When Hg3S2F2 [I213] is calculated with HSE06, the calculated direct gap E_g^dir is 3.38 eV and the calculated band gap with SOC is 3.23 eV.

We ran r2SCAN+U on ferberite (ferrous tungstate) and found that its calculated direct gap E_g^dir is 1.85 eV.

When ZnCl2 [I-42d] is calculated with HSE06, the calculated direct gap E_g^dir is 5.66 eV.

When Cs3HSe2O8 phase III is calculated with HSE06, the calculated direct gap E_g^dir is 6.09 eV.

We ran HSE06 on gittinsite (CaZrSi2O7) and found that its calculated direct gap E_g^dir is 6.62 eV.

We ran HSE06 on cesium tetrafluoridobromate(III) [Immm, #71] and found that its calculated direct gap E_g^dir is 5.09 eV.

We ran r2SCANh on anti-bixbyite trizinc dinitride and found that its calculated direct gap E_g^dir is 0.77 eV, its density is 6.53 g cm⁻³ and its formation energy with respect to competing phases is -39 meV atom⁻¹. Experimentally, it has a density of 6.222 g/cm³ (cubic). Experimentally, Zn3N2 (Ia-3) has a band gap of 0.99 eV (film, optical gaps extrapolated to remove the Moss-Burstein shift).

We ran r2SCAN+U on LiNbO3-type lithium metatantalate and found that its calculated direct gap E_g^dir is 4.38 eV. As measured, it has a smallest direct gap of 4.9 eV (298 K).

When zinc-blende GaP [F-43m] is calculated with HSE06, the calculated direct gap E_g^dir is 2.87 eV. Experiment gives it a smallest direct gap of 2.78 eV (298 K, at zone centre).

When Na2Mg(SO4)2 [P-3] is calculated with HSE06, the calculated direct gap E_g^dir is 7.26 eV.

We ran HSE06 on BaZn2O3 [Cmc2_1, #36] and found that its calculated direct gap E_g^dir is 3.55 eV.

When K2NaAlO3 [Cmme] is calculated with HSE06, the calculated direct gap E_g^dir is 4.90 eV.